Calculated properties

Calculations on Ge₅SnSiC₅ [Pm] (uniaxial strain ε = -0.5% along [010]) with MACE-MPA-0 (machine-learned potential) yield a mean atomic volume of 14.5 Å3/atom.
Calculations on LiCoNiF₆ [P4₂nm] with PBE+U yield a mean atomic volume of 11.0 Å3/atom.
With MACE-MPA-0 (machine-learned potential), we obtain for WRu2Co [P4/mmm] a mean atomic volume of 13.5 Å3/atom.
When unstrained Sb2Te3 (R-3m) is measured, the volume is 31.24 Å³/atom (diffraction). With PBE+D3(BJ), we obtain for Sb2Te3 [R-3m] (+3% biaxial strain in the (0001) plane) a mean atomic volume of 32.3 Å3/atom.
With GGA-PBE, we obtain for Y₂InGaO₆ [P6̄m2] (6 GPa) a mean atomic volume of 13.2 Å3/atom.
With optB88-vdW, we obtain for MgGePb2N4 [Fmm2] a mean atomic volume of 16.6 Å3/atom.
With DFT-LDA, we obtain for Cd₂Zn₃S₅ [R3m] a mean atomic volume of 20.8 Å3/atom.
With DFT-LDA, we obtain for MgHf [R-3m] a mean atomic volume of 20.5 Å3/atom.